Simulation summary

NbZrSi2O8 [I-4m2], +2.4% uniaxial strain along [001]
functional: PBEsol
volume per atom: 10.8 Å³ per atom

MgCdZn2S4 [P3m1], P3m1 order with 40% unlike pairs
functional: PBEsol
volume per atom: 21.4 Å³ per atom

cubic caesium lead bromide
functional: PBE
theoretical min. direct gap: 1.792 eV

rubidium iron tetrafluoride [P4/mmm, no. 123]
functional: PBEsol
volume per atom: 16.1 Å³ per atom
experimental value: RbFeF4 (Pbcm): volume = 15.30 Å³/atom (diffraction)

Sr₂TiPbO₆ [P4/mmm, no. 123]
functional: revPBE
hole conductivity effective mass (directional harmonic mean): 1.394 m0

cubic lead hafnium oxide [Pm3̄m, no. 221], under an applied pressure of 8 GPa
functional: PBEsol
length of lattice vector a: 4.052 Å
ρ_calc: 10.82 g/cm3
mean nearest-neighbor separation: 2.194 Å
distance from oxygen to the closest atom in its first coordination shell: 2.026 Å
longest O bond length in the first coordination shell: 2.026 Å
ΔV/V_0: -3.951 %

Al₄TeSeS₂ [P3m1, no. 156], biaxial ε_∥ = +1.5%, (0001) plane
functional: r2SCAN+D3(BJ)
theoretical min. direct gap: 1.852 eV

ScGa₃O₆ [Cm, no. 8]
functional: HSE06
theoretical min. direct gap: 4.626 eV